Crystal	Space group	measured	Functional	Remark	Result
Mn2Ti Laves phase	-	formation enthalpy = -87 kJ/mol (give or take 0.023, at 298 K, by drop calorimetry)	DFT-PBEsol	-	energy of formation -0.27 eV per atom
potassium lead chloride (KPb2Cl5)	P21/c, monoclinic	-	r2SCAN0	it relaxed far from the starting structure	elastic constant C33 40.7 GPa; elastic constant C44 12.7 GPa; elastic constant C66 15.1 GPa